Computed values

We ran LDA on monoclinic K$_{2}$GeBr$_{4}$ (C2/m) and found that its calculated smallest direct gap is 2.420 eV.

We ran HSE06 on tetragonal InGa$_{2}$AlP$_{4}$ (I$\bar{4}$2m) and found that its calculated smallest direct gap is 2.325 eV.

When NaRhS2 (P-3m1) (-1% uniaxial strain along [11-20]) is calculated with PBE0, the calculated smallest direct gap is 3.003 eV.

When trigonal K$_{3}$H$_{2}$F (P$\bar{3}$m1) is calculated with PBE0, the calculated smallest direct gap is 5.883 eV.

We ran TASK on HfO2 (Pca21) and found that its calculated smallest direct gap is 5.949 eV. Measurements on HfO2 (monoclinic, P21/c) find a smallest direct gap of 5.61 eV (powder, 300 K, diffuse reflectance).

We ran r2SCAN+rVV10+SOC on rhombohedral InGa$_{4}$P$_{2}$As$_{3}$ (R3m) (+1.2% biaxial strain parallel to (0001)) and found that its calculated smallest direct gap is 0.898 eV.

When Ra2YSbO6 (Immm) (on the lattice of Ra2YBiO6) is calculated with DSH, the calculated smallest direct gap is 6.220 eV.

We ran RS-DDH on monoclinic Tl$_{3}$In$_{2}$Cl$_{2}$Br$_{3}$ (Cm) (+2.4% biaxial strain parallel to (001)) and found that its calculated smallest direct gap is 3.220 eV.

We ran HISS on RbBe2F5 (C2) (+6.75% shear strain between [001] and [010]) and found that its calculated smallest direct gap is 10.50 eV, its energy difference ΔE with respect to the unstrained lattice is 2.303 meV/atom and its tangential stress is 0.741 GPa.

We ran LDA on monoclinic AuTlBr$_{4}$ (C2/m) (-0.75% biaxial strain parallel to (010)) and found that its calculated smallest direct gap is 0.742 eV.

When orthorhombic Cd$_{4}$HgSe$_{2}$Te$_{3}$ (Imm2) is calculated with HSE06, the calculated smallest direct gap is 0.928 eV.

When cubic TiRhAs (F$\bar{4}$3m) is calculated with B1WC, the calculated smallest direct gap is 2.618 eV.

When rhombohedral Ca$_{2}$ScTaO$_{6}$ (R$\bar{3}$) is calculated with HSE06, the calculated smallest direct gap is 5.354 eV.

When monoclinic RbSiH$_{2}$ (C2) is calculated with MS0, the calculated smallest direct gap is 2.784 eV.

When orthorhombic arsenious oxide (Fdd2) is calculated with optB88-vdW, the calculated smallest direct gap is 3.573 eV. Experiment gives As2O3 (monoclinic, P21/c) a band gap of 4.0 eV.

We ran DSH on PbZn3SSe3 (P3m1) and found that its calculated smallest direct gap is 2.362 eV.